Computed values

Formula, Symmetry, Case, measured, Functional, Remark, Mean atomic volume [Å3/atom]
rock-salt TiN, Fm-3m, at 3 GPa, TiN (Fm-3m) at ambient pressure: volume 9.49 Å³/atom (diffraction), PET-OMat-S (machine-learned potential), -, 10
Mo3ReS6Se2, Cm, -, -, PBE+D3(BJ), -, 18
2H-GaP, -, -, GaP (F-43m): volume 20.24 Å³/atom (diffraction), PET-MAD-S 1.6 (machine-learned potential), -, 20
KInSe2, I-42d, -, KInSe2 (C2/c): volume 31.17 Å³/atom (diffraction), PBE+D3(BJ), -, 32
FeVO4, Cmmm, -, FeVO4 (Cmcm): volume 11.86 Å³/atom (diffraction), DFT (PBE), not the ground state, 10
L12 NbCo3, -, at 7.5 GPa, -, RPBE, -, 12
Zr2InC MAX phase, P63/mmc, -3% equibiaxial strain in (0001), -, DFT (LDA), -, 17
Ti2CoAl3, P4mm, at 7.5 GPa, -, DFT (r2SCAN), -, 14